Calculated properties

Compound  Space group  Case  Method  Remark  Volume [Å³/atom]  experimental value
Fe$_5$Pt$_3$  P4/mmm, #123  -  DFT (PBEsol)  -  12.9  -
Zr4P3O  Cmmm  -  r2SCAN meta-GGA  -  16.9  -
InCrFCl$_2$  P4/mmm, #123  spins parallel  r2SCAN meta-GGA  -  21.0  -
CaSnZn2O4  P2/m  -  MACE-MPA-0 (machine-learned potential)  -  12.7  -
D022 VPt$_3$  -  -  DFT-LDA  -  14.1  volume 14.58 Å³/atom (diffraction)
Pb6 S1 Se1 Te4  Cm  -2% isotropic strain within the (100) plane  r2SCAN meta-GGA  -  31.8  -
MnFe$_5$Tl$_4$  P4/mmm, #123  -  PET-OMat-S (machine-learned potential)  doubtful: it relaxed to a cell whose proportions differ from the given one's by over 8%  16.9  -
Au5Zn3  P4/mmm  -  r2SCAN meta-GGA  -  16.1  -
PtAu$_8$  I4/mmm, #139  -  r2SCAN meta-GGA  -  17.2  -
SnSi3  P-4m2  -  GFN1-xTB (tight binding)  -  24.3  -
Pb$_2$LiCuS$_2$F$_2$  P$\bar{4}$m2, #115  -2.4% biaxial strain in the (001) plane  DFT (PBEsol)  -  16.4  -
BaVS$_3$  Pm$\bar{3}$m, #221  at 6 GPa  PET-OMat-S (machine-learned potential)  -  20.1  BaVS3 (P63/mmc) at ambient pressure: volume 21.97 Å³/atom (diffraction)
ferroelectric KDP (KH$_2$PO$_4$)  -  -  HSE06 hybrid DFT  -  12.4  volume 11.85 Å³/atom (diffraction)
Cu$_3$ClI$_2$  Imm2, #44  -  r2SCAN meta-GGA  -  24.5  -
Zn$_7$CuO$_8$  P4/mmm, #123  +1% biaxial strain in the (110) plane  r2SCAN meta-GGA  -  9.8  -
Fe$_2$Pd$_{12}$ZnHg  I4/mmm, #139  spins ferromagnetic  DFT (PBEsol)  -  14.5  -